Calculated properties

Experimentally, ZnCO3 (R-3c) has a = 4.653, c = 15.025 Å (calcite type (smithsonite), 299 K, X-ray diffraction) and a density of 4.4 g/cm³ (hexagonal, 293 K). Calculations on smithsonite (zinc carbonate) in R-3c, rhombohedral with DFT-PBEsol yield a unit cell dimension a of 4.665 Å, a lattice parameter c of 14.88 Å, a ρ_calc of 4.454 g/cc and an average nearest-neighbour interatomic distance of 1.456 Å.
When LiAl (Fd-3m) is measured, a = 6.37 Å (δ, cubic) and the density is 1.725 g/cm³ (δ, cubic). Calculations on beta-lithium aluminide with DFT-PBEsol yield a unit cell dimension a of 6.320 Å, a ρ_calc of 1.785 g/cc, an average nearest-neighbour interatomic distance of 2.736 Å and an average distance from Al to its 8 nearest neighbors of 2.736 Å.
In experiments on Mg2La (Fd-3m), a = 8.73 Å (C15) and the density is 3.677 g/cm³. Calculations on Mg2La in Fd-3m, cubic with DFT-PBEsol yield a unit cell dimension a of 8.679 Å, a ρ_calc of 3.811 g/cc and an average nearest-neighbour interatomic distance of 3.245 Å.
With DFT (r2SCAN), we obtain for SnGe in P63mc a unit cell dimension a of 4.318 Å, a lattice parameter c of 7.121 Å, a ρ_calc of 5.526 g/cc and an average nearest-neighbour interatomic distance of 2.649 Å.
In experiments on MgSiO3 (ilmenite, R-3) at ambient pressure, a = 4.722, c = 13.56 Å (hexagonal setting, powder X-ray diffraction) and the density is 3.81 g/cm³. Calculations on akimotoite (magnesium metasilicate) (at 6 GPa) with DFT-PBEsol yield a unit cell dimension a of 4.710 Å, a lattice parameter c of 13.41 Å, a ρ_calc of 3.881 g/cc, an average nearest-neighbour interatomic distance of 1.803 Å, a distance from magnesium to the closest atom in its first coordination shell of 1.975 Å and a longest center-to-vertex distance in the Mg coordination polyhedron of 2.141 Å.
With DFT-PBEsol, we obtain for Cd2STe in P-4m2, tetragonal (-0.75% biaxial strain in the (001) plane) a unit cell dimension a of 4.337 Å, a lattice parameter c of 6.206 Å, a ρ_calc of 5.469 g/cc, an average nearest-neighbour interatomic distance of 2.617 Å, a distance from sulfur to the closest atom in its first coordination shell of 2.563 Å and a longest center-to-vertex distance in the S coordination polyhedron of 2.563 Å.
Experiment gives unstrained ZnF2 (rutile, P42/mnm) a = 4.703, c = 3.134 Å. Experiment gives unstrained ZnF2 (tetragonal, P42/mnm) a density of 4.84 g/cm³. Calculations on rutile zinc fluoride (+2% biaxial strain in the (001) plane) with DFT-PBEsol yield a unit cell dimension a of 4.815 Å, a lattice parameter c of 3.083 Å, a ρ_calc of 4.803 g/cc, an average nearest-neighbour interatomic distance of 2.038 Å, a distance from fluorine to the closest atom in its first coordination shell of 2.038 Å and a longest center-to-vertex distance in the F coordination polyhedron of 2.071 Å.
Calculations on Nb3Al5 in P4/mmm with DFT-PBEsol yield a unit cell dimension a of 3.934 Å, a lattice parameter c of 8.303 Å, a ρ_calc of 5.344 g/cc and an average nearest-neighbour interatomic distance of 2.782 Å.
In the lab, Ag (P63/mmc) shows a = 2.886, c = 10 Å (diffraction). In the lab, Ag (Fm-3m) shows a density of 10.49 g/cm³ (at STP). With DFT-PBEsol, we obtain for 4H hexagonal silver a unit cell dimension a of 2.854 Å, a lattice parameter c of 9.447 Å, a ρ_calc of 10.75 g/cc and an average nearest-neighbour interatomic distance of 2.854 Å.
In the lab, unstrained GaAs (cubic, F-43m) shows a density of 5.32 g/cm³ (298 K). In the lab, unstrained GaAs (zincblende, F-43m) shows a = 5.65 Å (298 K). Calculations on zinc-blende gallium arsenide in F-43m, cubic (-4.5% biaxial strain in the (111) plane) with DFT-PBEsol yield a unit cell dimension a of 5.539 Å, a ρ_calc of 5.673 g/cc, an average nearest-neighbour interatomic distance of 2.386 Å, a distance from gallium to the closest atom in its first coordination shell of 2.386 Å and a longest center-to-vertex distance in the Ga coordination polyhedron of 2.438 Å.
With DFT-PBEsol, we obtain for GaBAs2 in P-4m2, tetragonal (+2% biaxial strain in the (001) plane) a unit cell dimension a of 3.729 Å, a lattice parameter c of 5.308 Å, a ρ_calc of 5.184 g/cc, an average nearest-neighbour interatomic distance of 2.235 Å, a distance from boron to the closest atom in its first coordination shell of 2.176 Å and a longest center-to-vertex distance in the B coordination polyhedron of 2.176 Å.
Calculations on InGaN2 in R-3m, rhombohedral with DFT-PBEsol yield a unit cell dimension a of 3.134 Å, a lattice parameter c of 15.43 Å, a ρ_calc of 8.067 g/cc, an average nearest-neighbour interatomic distance of 2.188 Å, a distance from indium to the closest atom in its first coordination shell of 2.291 Å and a longest center-to-vertex distance in the In coordination polyhedron of 2.291 Å.
Experimentally, unstrained Mg3Sb2 (La2O3 type, P-3m1) has a = 4.582, c = 7.243 Å (alpha form). Experimentally, unstrained Mg3Sb2 (P-3m1) has a density of 4.09 g/cm³. Calculations on alpha-magnesium antimonide (-0.5% uniaxial strain along [11-20]) with DFT-PBEsol yield a unit cell dimension a of 4.558 Å, a lattice parameter c of 7.187 Å, a ρ_calc of 4.078 g/cc, an average nearest-neighbour interatomic distance of 2.873 Å, a distance from magnesium to the closest atom in its first coordination shell of 2.823 Å and a longest center-to-vertex distance in the Mg coordination polyhedron of 3.245 Å.
As measured, unstrained NbGa3 (D022, I4/mmm) has a = 3.79, c = 8.731 Å. With DFT-PBEsol, we obtain for NbGa3 in I4/mmm, tetragonal (+0.75% biaxial strain in the (001) plane) a unit cell dimension a of 3.802 Å, a lattice parameter c of 8.650 Å, a ρ_calc of 8.025 g/cc, an average nearest-neighbour interatomic distance of 2.688 Å, a distance from niobium to the closest atom in its first coordination shell of 2.688 Å and a longest center-to-vertex distance in the Nb coordination polyhedron of 2.879 Å.
With DFT-PBEsol, we obtain for Hf3ZrN4 in P-6m2, hexagonal a unit cell dimension a of 3.137 Å, a lattice parameter c of 10.80 Å, a ρ_calc of 12.31 g/cc and an average nearest-neighbour interatomic distance of 2.254 Å.
Calculations on TiTaC2 in R-3m, rhombohedral with DFT-PBEsol yield a unit cell dimension a of 3.095 Å, a lattice parameter c of 15.11 Å, a ρ_calc of 10.05 g/cc and an average nearest-neighbour interatomic distance of 2.179 Å.
With DFT-PBEsol, we obtain for TiSi2C3 in P3m1, trigonal (-0.75% biaxial strain in the (0001) plane) a unit cell dimension a of 3.120 Å, a lattice parameter c of 7.888 Å, a ρ_calc of 3.498 g/cc, an average nearest-neighbour interatomic distance of 1.907 Å, a distance from titanium to the closest atom in its first coordination shell of 1.977 Å and a longest center-to-vertex distance in the Ti coordination polyhedron of 2.071 Å.
Calculations on B2NP in P3m1, trigonal (+1.6% uniaxial strain along [1-100]) with DFT-PBEsol yield a unit cell dimension a of 2.908 Å, a lattice parameter c of 4.847 Å, a ρ_calc of 3.145 g/cc, an average nearest-neighbour interatomic distance of 1.688 Å, a distance from phosphorus to the closest atom in its first coordination shell of 1.849 Å and a longest center-to-vertex distance in the P coordination polyhedron of 1.972 Å.
Measurements on BN (P63mc) find a = 2.55, c = 4.215 Å (wurtzite (B4), X-ray powder diffraction) and a density of 3.48 g/cm³ (wurtzite, 300 K). With DFT-PBEsol, we obtain for w-boron nitride a unit cell dimension a of 2.542 Å, a lattice parameter c of 4.205 Å, a ρ_calc of 3.501 g/cc, an average nearest-neighbour interatomic distance of 1.560 Å, a distance from boron to the closest atom in its first coordination shell of 1.560 Å and a longest center-to-vertex distance in the B coordination polyhedron of 1.575 Å.
Experimentally, SnS2 (P-3m1) has a = 3.639, c = 5.868 Å (berndtite C6) and a density of 4.5 g/cm³ (berndtite, synthetic). With PBE+D3(BJ), we obtain for 2H-tin disulfide a unit cell dimension a of 3.669 Å, a lattice parameter c of 5.791 Å, a ρ_calc of 4.497 g/cc, an average nearest-neighbour interatomic distance of 2.583 Å, a distance from tin to the closest atom in its first coordination shell of 2.583 Å and a longest center-to-vertex distance in the Sn coordination polyhedron of 2.583 Å.
Calculations on SiGe in R-3m with DFT (r2SCAN) yield a unit cell dimension a of 3.923 Å, a lattice parameter c of 19.23 Å, a ρ_calc of 3.915 g/cc and an average nearest-neighbour interatomic distance of 2.393 Å.
With DFT-PBEsol, we obtain for Si2GeSn in P-4m2 a unit cell dimension a of 4.075 Å, a lattice parameter c of 5.789 Å, a ρ_calc of 4.276 g/cc, an average nearest-neighbour interatomic distance of 2.469 Å, a distance from germanium to the closest atom in its first coordination shell of 2.438 Å and a longest center-to-vertex distance in the Ge coordination polyhedron of 2.438 Å.
Experiment gives unstrained TaB2 (P6/mmm) a = 3.098, c = 3.227 Å and a density of 12.38 g/cm³. With DFT-PBEsol, we obtain for AlB2-type tantalum diboride in P6/mmm, hexagonal (-1.2% uniaxial strain along [11-20]) a unit cell dimension a of 3.079 Å, a lattice parameter c of 3.302 Å, a ρ_calc of 12.49 g/cc, an average nearest-neighbour interatomic distance of 1.983 Å, a distance from tantalum to the closest atom in its first coordination shell of 2.417 Å and a longest center-to-vertex distance in the Ta coordination polyhedron of 2.431 Å.
Experimentally, unstrained BaS (Fm-3m) has a density of 4.25 g/cm³. Experimentally, unstrained BaS (cubic, Fm-3m) has a = 6.363 Å. With DFT (r2SCAN), we obtain for rock-salt barium sulfide in Fm-3m, cubic (+0.75% biaxial strain in the (111) plane) a unit cell dimension a of 6.440 Å, a ρ_calc of 4.214 g/cc, an average nearest-neighbour interatomic distance of 3.220 Å, a distance from sulfur to the closest atom in its first coordination shell of 3.220 Å, a longest center-to-vertex distance in the S coordination polyhedron of 3.220 Å and a strain component in the direction normal to (111) of -0.700 %.
In the lab, KYS2 (NaFeO2 type, R-3m) at ambient pressure shows a = 4.022, c = 21.856 Å. With DFT-PBEsol, we obtain for KYS2 in R-3m, rhombohedral (at 2 GPa) a unit cell dimension a of 3.945 Å, a lattice parameter c of 21.37 Å, a ρ_calc of 3.322 g/cc, an average nearest-neighbour interatomic distance of 2.808 Å, a distance from sulfur to the closest atom in its first coordination shell of 2.714 Å and a longest center-to-vertex distance in the S coordination polyhedron of 2.714 Å.
Experimentally, BaO (Fm-3m) at ambient pressure has a = 5.52 Å (powder, X-ray diffraction). Experimentally, BaO (cubic, Fm-3m) at ambient pressure has a density of 5.992 g/cm³ (single crystal, 298 K). Calculations on rock-salt BaO in Fm-3m (at 6 GPa) with DFT-PBEsol yield a unit cell dimension a of 5.370 Å, a ρ_calc of 6.578 g/cc, an average nearest-neighbour interatomic distance of 2.685 Å, a distance from barium to the closest atom in its first coordination shell of 2.685 Å, a longest center-to-vertex distance in the Ba coordination polyhedron of 2.685 Å and a ΔV/V_0 of -6.383 %.
When HfNiSn (F-43m) is measured, a = 6.083 Å (AgAsMg type, powder) and the density is 10.5 g/cm³ (AgAsMg type, powder, X-ray density). Calculations on half-Heusler hafnium nickel tin with DFT-PBEsol yield a unit cell dimension a of 6.034 Å, a ρ_calc of 10.76 g/cc, an average nearest-neighbour interatomic distance of 2.613 Å, a distance from hafnium to the closest atom in its first coordination shell of 2.613 Å and a longest center-to-vertex distance in the Hf coordination polyhedron of 2.613 Å.
Experimentally, SrIr2 (Fd-3m) has a = 7.7 Å (C15). Calculations on SrIr2 in Fd-3m, cubic with DFT-PBEsol yield a unit cell dimension a of 7.640 Å, a ρ_calc of 14.06 g/cc and an average nearest-neighbour interatomic distance of 2.857 Å.
Measurements on PbSe (Fm-3m) find a = 6.117 Å (NaCl type, 300 K) and a density of 8.15 g/cm³ (cubic). With DFT-PBEsol, we obtain for clausthalite (lead selenide) a unit cell dimension a of 6.097 Å, a ρ_calc of 8.388 g/cc, an average nearest-neighbour interatomic distance of 3.048 Å, a distance from lead to the closest atom in its first coordination shell of 3.048 Å and a longest center-to-vertex distance in the Pb coordination polyhedron of 3.048 Å.
As measured, LaAgSb2 (tetragonal layered, P4/nmm) at ambient pressure has a = 4.394, c = 10.868 Å (single crystal, 240 K, single-crystal X-ray diffraction). Calculations on LaAgSb2 in P4/nmm, tetragonal (at 4 GPa) with DFT-PBEsol yield a unit cell dimension a of 4.324 Å, a lattice parameter c of 10.37 Å, a ρ_calc of 8.401 g/cc, an average nearest-neighbour interatomic distance of 2.967 Å, a distance from silver to the closest atom in its first coordination shell of 2.816 Å and a longest center-to-vertex distance in the Ag coordination polyhedron of 3.058 Å.
In the lab, HgTe (F-43m) shows a = 6.43 Å (300 K) and a density of 8.0855 g/cm³ (sphalerite, 298 K, X-ray density). With DFT-PBEsol, we obtain for HgTe in F-43m a unit cell dimension a of 6.526 Å, a ρ_calc of 7.843 g/cc, an average nearest-neighbour interatomic distance of 2.826 Å and an average distance from Hg to its 4 nearest neighbors of 2.826 Å.
Experiment gives unstrained CaC2 (I4/mmm) a = 3.89, c = 6.38 Å. Experiment gives unstrained CaC2 (tetragonal, I4/mmm) a density of 2.2 g/cm³. With DFT (r2SCAN), we obtain for CaC2-I in I4/mmm (-1.5% uniaxial strain along [110]) a unit cell dimension a of 3.849 Å, a lattice parameter c of 6.413 Å, a ρ_calc of 2.241 g/cc, an average nearest-neighbour interatomic distance of 1.696 Å, a distance from carbon to the closest atom in its first coordination shell of 1.254 Å and a longest center-to-vertex distance in the C coordination polyhedron of 1.254 Å.